Calculated properties

Q: What does r2SCAN give for Ag₂Pd₆S in Fm-3m?
A: The formation energy per atom is -0.2 eV per atom.

Task: estimate the r2SCAN result for Os₆Ta₂B in Fm-3m.
Answer: formation energy per atom -0.3 eV per atom

Task: estimate the r2SCAN result for Ni2In-type NiMnGe.
Answer: formation energy per atom -0.3 eV per atom

Task: estimate the r²SCAN+rVV10 result for Y4Bi3Te in I4/mmm.
Answer: formation energy per atom -1.3 eV per atom

Task: estimate the r2SCAN result for Zn₃Pt₂Ba₃ in Cmcm.
Answer: formation energy per atom -0.6 eV per atom

Measurements on Ga2Se3 (phase not stated) find a formation enthalpy of -405.85 kJ/mol (298 K).
Task: estimate the HSE06 result for β-Ga2Se3 in Cc.
Answer: formation energy per atom -0.7 eV per atom

Task: estimate the r2SCAN result for CdNi₂Er₂ in P4/mbm.
Answer: formation energy per atom -0.4 eV per atom

Task: estimate the r2SCAN result for Al₂Ca₃P₄ in C2/c.
Answer: formation energy per atom -1.2 eV per atom

Q: What does r2SCAN give for ScZr3N4 in Pm-3m?
A: The formation energy per atom is -2.0 eV per atom.

Task: estimate the r2SCAN result for InBiTe₂ in R-3m.
Answer: formation energy per atom -0.3 eV per atom

Q: What does HSE06+D3 give for PdBaS₂ in Cmcm?
A: The formation energy per atom is -1.5 eV per atom.

Q: What does PBEsol give for Bi4As3Se in Pm?
A: The formation energy per atom is -0.1 eV per atom.

Task: estimate the r2SCAN result for Heusler Zn₂MgY.
Answer: formation energy per atom -0.4 eV per atom

Q: What does r²SCAN+rVV10 give for Bi3PS2 in C2/c?
A: The formation energy per atom is -0.1 eV per atom.

Task: estimate the r2SCAN result for SnPd₅Te₂ in I4/mmm.
Answer: formation energy per atom -0.4 eV per atom

Q: What does r2SCAN give for Ca2IrO5 in Pnma?
A: The formation energy per atom is -2.0 eV per atom.

Q: What does r²SCAN+D4 give for GeSiSe3 in C2/m?
A: The formation energy per atom is -0.3 eV per atom.

Experiment gives CdO (monteponite, Fm-3m) a formation enthalpy of -61.7 kcal/mol (298 K).
Q: What does r2SCAN give for cadmium(II) oxide in Pm-3m?
A: The formation energy per atom is -0.8 eV per atom.

Q: What does r2SCAN give for ZnPa₅ in C2/m?
A: The formation energy per atom is 0.0 eV per atom.

Q: What does HSE06 give for Sn₂CaO₅ in Pbam?
A: The formation energy per atom is -2.0 eV per atom.

Measurements on CaFe2O4 (Pnma) find a formation enthalpy of -363.37 kcal/mol (298 K).
Q: What does r2SCAN give for CaFe2O4 in Pnma?
A: The formation energy per atom is -2.2 eV per atom.

Q: What does r2SCAN give for Dy₂BC in Cmcm?
A: The formation energy per atom is -0.4 eV per atom.

Q: What does r2SCAN give for Ag₂SiS₃ in P2₁/c?
A: The formation energy per atom is -0.5 eV per atom.

Q: What does r2SCAN give for Sn₃SrSe₄ in Cmmm?
A: The formation energy per atom is -0.9 eV per atom.

Measurements on Ga3Nb5 (I4/mcm) find a formation enthalpy of -212 kJ/mol (powder, high-temperature direct synthesis calorimetry).
Q: What does r2SCAN give for Ga₃Nb₅ in I4/mcm?
A: The formation energy per atom is -0.4 eV per atom.

Q: What does r2SCAN give for RhFeLaGe₂ in I-4m2?
A: The formation energy per atom is -0.7 eV per atom.

Task: estimate the r2SCAN result for hexagonal yttrium oxide sulfide in P-3m1.
Answer: formation energy per atom -3.5 eV per atom

Task: estimate the r2SCAN result for Ni₃Sc₂Si in R-3m.
Answer: formation energy per atom -0.7 eV per atom

Task: estimate the PBEsol result for V6SiC3 in P21/m.
Answer: formation energy per atom -0.5 eV per atom

Q: What does HSEsol give for chalcopyrite MgSiP2 in I-42d?
A: The formation energy per atom is -0.5 eV per atom.

Q: What does r2SCAN give for CaHg2Bi in I4/mmm?
A: The formation energy per atom is -0.5 eV per atom.

Q: What does PBEsol give for Y₂CH in R-3m?
A: The formation energy per atom is -0.5 eV per atom.